rock-salt titanium mononitride in Fm-3m, no. 225 | DFT-r2SCAN | cell volume per atom 10 Å^3/atom; vs lab value: volume = 9.51 Å³/atom (diffraction)
rock-salt hafnium monocarbide in Fm-3m, no. 225 | DFT-PBEsol | theoretical density 12.94 g/cm³ | nearest-neighbor distance averaged over all atoms 2.303 Å | lattice constant a 4.607 Å | average distance from the Hf site to its 6 nearest neighbors 2.303 Å; vs lab value: density = 12.3 g/cm³ (cubic, 293 K), a = 4.637 Å
SnSSe in P2/m, no. 10 | vdW-DF-cx | calculated band gap 0.5 eV; vs lab value: SnSSe (alloy, P-3m1): band gap = 1.59 eV (nanostructure, diffuse reflectance)
Ge7Sn in P3m1, no. 156, (0001) plane strained biaxially by +3% | DFT-PBE (remark: doubtful) | elastic strain energy 17.22 meV atom⁻¹
MgZnSSe in P3m1, no. 156 | DFT-PBE | lowest q = 0 optical phonon frequency ν_opt (minus sign if imaginary) 69.57 cm-1
TiWSe2 in P-3m1, no. 164 | DFT-PBEsol | electronic density of states near the Fermi level (within about 0.2 eV) 0.729 states/eV per atom | mean magnitude of the group velocity on the Fermi surface 3.891 10⁵ m/s
zinc-blende SiGe | PET-MAD-S 1.6 (machine-learned potential) | bulk modulus B 78 GPa
Al2SeS in R3m, no. 160, under an applied pressure of 4.5 GPa | DFT-HSE06 | calculated band gap 1.5 eV
MnFe2Ni3 in Pmma, no. 51 | DFT-PBE | magnetic moment 1.6 μB/atom
chalcopyrite lithium indium telluride in I-42d, no. 122 | PBE0@PBE | calculated direct band gap 2.884 eV; vs lab value: band gap = 1.46 eV (chalcopyrite)
GaCl3, sheet, on the lattice of ScCl3 | DFT-HSE06 | IP 9.1 eV
Ni2SiO4 in Fd-3m | DFT-PBEsol | magnetic moment 0.6 μB/atom
CdCePd in P-62m, no. 189, cell parameters taken from MgCePd | DFT-r2SCAN (remark: doubtful: the run may have ended in a false, metastable or unconverged electronic or spin state) | electronic density of states near the Fermi level (within about 0.2 eV) 2.552 states/eV per atom | spin polarization near the Fermi level 70.49 % | maximum local spin moment 0.745 μ_B
NbSi4C3Ge2 in P3m1, no. 156, under an applied pressure of 3 GPa | DFT-PBEsol | lattice constant a 3.005 Å | lattice constant c 17.10 Å | theoretical density 4.800 g/cm³ | nearest-neighbor distance averaged over all atoms 2.064 Å | min. C–1NN distance 1.833 Å | longest center-to-vertex distance in the C coordination polyhedron 1.915 Å
cubic BTO in Pm-3m, no. 221 | GW (G0W0@PBE) | calculated direct band gap 3.088 eV; vs lab value: band gap = 3.41 eV (thermal gap from high-temperature equilibrium conductivity (above 600 C), conductivity minimum vs PO2)
MoFe2B4 in Immm, no. 71, uniaxial [001] strain of -1.5% | MACE-MPA-0 (machine-learned potential) | elastic strain energy 2.946 meV atom⁻¹ | uniaxial tensile stress (negative in compression) -7.785 GPa